{"formula": "Mn5Na2K3O10", "sg": "Pmmn", "xc": "r2SCAN+U+rVV10", "mean atomic volume [Å^3/atom]": 12.0}
{"formula": "CaAg3Al2", "sg": "P6/mmm", "xc": "r²SCAN", "theoretical density [g/cc]": 5.87, "cohesive energy E_c [eV atom⁻¹]": 3.22, "density of states at the Fermi energy [per eV per atom]": 0.35}
{"formula": "cubic zinc telluride", "xc": "r²SCAN", "mean atomic volume [Å^3/atom]": 28.6, "measured": "volume = 28.22 Å³/atom (diffraction)"}
{"formula": "LiNaTeO4", "sg": "P2/c", "xc": "r2SCAN+rVV10", "total magnetic moment per atom [μB/atom]": 0.00}